[PBE+D3(BJ)] TiMoS2Se2 (space group P3m1), -0.5% uniaxial strain along [1-100]: computed band gap = 0.00 eV
[MACE-MPA-0+D3(BJ) (machine-learned potential)] SnSi2S6 (space group C2): lowest optical phonon at the zone centre (negative if imaginary) = 62.15 cm⁻¹
[r2SCAN+rVV10] h-BN (space group P63/mmc): volume = 8.9 Å³/atom; vs expt.: volume = 9.04 Å³/atom (diffraction)
[rigid-ion Morse (force field)] Ba2SnTiO6 (space group Fm-3m), -2% biaxial strain in the (001) plane: volume = 13.1 Å³/atom
[PBE+D3] Si7C4Ge3 (space group Cm), +3% strain along [001], no Poisson relaxation: density of states within about 0.4 eV of the Fermi level = 0.138 states/eV per atom, energy relative to the unstrained cell = 8.386 meV/atom, uniaxial stress, positive in tension = 6.354 GPa
[WC] GaAl3O6 (space group Cm), +2% uniaxial strain along [100], other dimensions held: hole mass (harmonic mean over directions) = 4.325 m_e
[HSE06@PBE] high quartz (silicon dioxide), -2.4% [1-100] uniaxial strain: computed band gap = 7.43 eV; vs expt.: unstrained SiO2 (amorphous, fused silica): band gap = 8.9 eV
[revTPSS] InCo3BiS2 (space group R-3m), +3% (0001) biaxial strain: density of states within about 0.2 eV of the Fermi level = 0.376 states/eV per atom, spin polarisation near the Fermi level = 40.59 %, largest spin moment on one atom = 0.371 μB